Simulation summary

crystal; symmetry; system; theory; remark; result; lab value
monoclinic Ca2HfSnO6; C2/m, No. 12; -; SevenNet-0+D3(BJ) (machine-learned potential); -; lowest Γ-point phonon frequency excluding acoustic modes (imaginary reported as negative) 48.30 cm⁻¹; -
trigonal Sn2PtS6; P-3m1, No. 164; -; PBE+D3(BJ); doubtful; hole effective mass mh* harmonically averaged over directions 1.511 m₀; -
cubic Sr2OsGaO6; Fm-3m, No. 225; -; DFT-r2SCAN; not the ground state; "lattice parameter a 7.829 Å; density ρ 7.352 g/cm^3; average distance from each atom to its closest neighbor 2.118 Å"; -
ordered MoSe0.5Te1.5; -; two-dimensional structure, uniaxial strain of -0.5% in the sheet plane, transverse to the shortest primitive vector; DFT-HSE06; -; calculated energy band gap 1.76 eV; -
B2 NiAl; Pm-3m; -; DFT (LDA); -; mean atomic volume 11.4 A^3/atom; volume = 11.96 Å³/atom (diffraction)
Bi2Te2Se; -; two-dimensional structure; WC; doubtful; ionization potential (IP) 6.15 eV; -
monoclinic ordered SnS1.25Se0.75; Cm, No. 8; Cm configuration, 50% heteroatomic pairs; HSE06@PBE; -; calculated direct gap Eg,dir 1.301 eV; SnS1.25Se0.75 (alloy, P-3m1): optical gap = 1.71 eV (300 K, piezoreflectance)
orthorhombic Mn2HgSn; Pmmm, No. 47; +4.5% biaxial (100) strain at constant perpendicular cell length; DFT-PBE; doubtful; E_strained − E_unstrained 31.62 meV per atom; -
AlB2-type HfB2; P6/mmm, No. 191; -; PET-MAD-S 1.6 (machine-learned potential); -; "stiffness matrix element C44 222.9 GPa; Voigt-Reuss-Hill Poisson ratio ν_VRH 0.098; longitudinal sound velocity vl (polycrystalline) 6.419 km s⁻¹; transverse wave speed cT in a polycrystalline solid 4.286 km s⁻¹; θD from the mean sound velocity 652.2 K"; Poisson's ratio = 0.12 (AlB2 type), Debye temperature = 550 K
monoclinic Cs2Rb2NCl; Pm, No. 6; -; DFT (LDA); doubtful; density of states within about 0.4 eV of the Fermi energy 0.219 states/eV per atom; -
orthorhombic CrW3C2N2; Fmm2, No. 42; +2.4% biaxial (001) strain at constant perpendicular cell length; DFT-PBEsol; doubtful; E_strained − E_unstrained 33.67 meV per atom; -
monoclinic Fe2CrO4; C2/c, No. 15; lattice parameters set to Mn2CrO4 values; vdW-DF-cx; -; total magnetic moment per atom 0.36 μ_B/atom; unstrained Fe2CrO4 (spinel, Fd-3m): saturation moment per atom = 0.343 μB